Computed values

crystal  space group  system  experiment  theory  remark  cell volume per atom [Å³/atom]
hexagonal YMn3Hf3Ge6  P6mm, No. 183  -  -  DFT (PBEsol)  -  17.0
tetragonal ordered Mo0.5W0.5S3  P4mm, No. 99  -  -  DFT (PBEsol)  -  28.9
SiSn  Cm  -2% uniaxial strain along [010]  -  DFT (PBEsol)  -  26.3
CoPdGe  P-62m  -  -  SevenNet-l3i5 (machine-learned potential)  -  13.8
B2 AuZn  Pm-3m  -  volume 15.48 Å³/atom (diffraction)  SCAN  -  15.4
AlSb  F-43m  -3% biaxial strain in the (001) plane  unstrained AlSb (F-43m): volume 28.86 Å³/atom (diffraction)  r²SCAN+rVV10  -  28.4
tetragonal platinum(II) sulfide  P42/mmc, No. 131  +1.5% (001) biaxial strain  unstrained PtS (P42/mmc): volume 18.36 Å³/atom (diffraction)  GFN1-xTB (tight binding)  doubtful: it relaxed to a cell whose proportions differ from the given one's by over 8%  18.9
trigonal ordered CdS0.5Se0.5  P3m1, No. 156  -  -  Stillinger-Weber (force field)  -  26.2
hexagonal LaHg2  P6/mmm, No. 191  -  volume 25.83 Å³/atom (diffraction)  PET-OMat-S (machine-learned potential)  -  27.1
YSc3Ga2N6  P3m1  -  -  MACE-MPA-0 (machine-learned potential)  -  11.4
rhombohedral InGaPBi  R3m, No. 160  -  -  DFT (PBE)  -  29.7
cubic Laves phase LuAl2  -  -  -  PET-OMAD-S (machine-learned potential)  -  18.8